formula & space group & case & method & remark & calculated electronic band gap [eV] & experiment \\
\hline
Ge1 O8 Si2 Sn1 & Cmmm & biaxially strained by +0.8% in the (001) plane & HSE03 & - & 3.6 & - \\
MoFeNi2P2 & Amm2 & +2% biaxial strain in the (001) plane & DFT (PBEsol) & - & 0.0 & - \\
low quartz (SiO$_{2}$) & - & uniaxially strained by +3% along [1$\bar{1}$00] & WC & - & 5.7 & unstrained SiO2 (quartz, P3121): band gap 9.0 eV (approximate) \\
rocksalt MgS & - & -1.5% [001] uniaxial strain, lateral dimensions fixed & HSEsol & - & 3.7 & - \\
Hf1 O8 Ti3 & C222 & uniaxially strained by +1.2% along [010] & DFT-LDA & - & 2.3 & - \\
Co1 Fe1 Ni1 Pt1 & Pmmm & biaxially strained by -1.6% in the (001) plane & DFT (PBE) & - & 0.0 & - \\
2H-AlP & - & - & GW (G0W0 from PBE) & - & 2.8 & AlP (F-43m): band gap 2.45 eV (300 K, indirect) \\
YScAl2O6 & P-3m1 & +2.4% biaxial strain in the (10-10) plane & hybrid DFT (HSE06) & - & 5.5 & - \\
cubic BaCl2 & Fm-3m & - & GW (G0W0 from PBE) & - & 7.7 & - \\
Pb5 S1 Se4 & I4/mmm & - & hybrid DFT (HSE06) & - & 0.7 & - \\
SrAg4PbO4 & C2 & +1.5% biaxial strain in the (010) plane & hybrid DFT (HSE06) & - & 2.9 & - \\
ScGaSb2 & P3m1 & on the lattice of AlGaSb2 & optB88-vdW & - & 0.7 & - \\
Ba2TiVS6 & P-3m1 & +1.5% uniaxial strain along [11-20] & DFT (PBEsol) & - & 0.0 & - \\
Al4 As3 P1 & Pmm2 & - & PBE0 & - & 2.7 & - \\
C1 Ge1 Sn1 Ta1 & P3m1 & P = 2 GPa & revPBE & - & 0.0 & - \\
Cu1 In1 S1 Se1 & Pmm2 & - & HSEsol & - & 0.9 & Cu1 In1 S1 Se1 (alloy, I-42d): band gap 1.2 eV \\
alpha-Bi$_{2}$SeO$_{5}$ & Aem2 & biaxially strained by -1.5% in the (100) plane & hybrid DFT (HSE06) & - & 4.0 & - \\
MgHgSeTe & R3m & -1.5% uniaxial strain along [1-100] & WC & doubtful: the gap is so narrow that the bands may be crossed or inverted & 0.1 & - \\
1T-SnSe$_{2}$ & - & uniaxially strained by +1% along [1$\bar{1}$00] & HSE06@PBE & - & 0.9 & unstrained SnSe2 (1T layered hexagonal (trigonal), P-3m1): band gap 1.0 eV (optical absorption) \\
Al1 Ga4 N6 Sb1 & P3m1 & - & DFT-LDA & - & 0.0 & - \\
tetragonal GeO$_{2}$ & - & P = 10 GPa & hybrid DFT (HSE06) & - & 4.1 & GeO2 (rutile, P42/mnm) at ambient pressure: optical gap 5.35 eV (direct-allowed transition) \\
Ge2 S1 Te1 & Pm & biaxially strained by +0.8% in the (100) plane & DFT (PBE) & - & 0.3 & - \\
Ga1 I1 & C2/m & - & HSE06@PBE & - & 1.3 & - \\
C2 Fe1 Mn1 O6 & R$\bar{3}$ & biaxially strained by +1.5% in the (0001) plane & DFT (PBE) & - & 0.0 & - \\
Au1 H1 & P6$_{3}$mc & - & DFT (PBE) & - & 0.0 & - \\
Hf1 O6 Pb2 Ti1 & Imm2 & - & PBEsol+U & - & 2.6 & - \\
tetragonal ZrO$_{2}$ & - & - & GW (G0W0 from PBE) & - & 5.5 & band gap 5.8 eV (tetragonal) \\
In3GaN4 & Cm & - & HSE06@PBE & - & 1.1 & - \\
Cd2 Pb8 S5 Te5 & Cm & uniaxially strained by -2% along [100] & DFT (r2SCAN) & - & 1.0 & - \\
Bi1 C2 Ta1 & P6$_{3}$mc & - & PBE+D3(BJ) & - & 0.7 & - \\
S1 Se1 W1 & P$\bar{6}$m2 & in the ReSSe lattice & PBE+D3(BJ) & - & 0.8 & S1 Se1 W1 (P3m1): optical gap 1.9 eV (film, 1 layer, 0 K, photoluminescence) \\
Al1 O4 Ta1 & P$\bar{4}$2$_{1}$m & - & hybrid DFT (HSE06) & - & 5.1 & - \\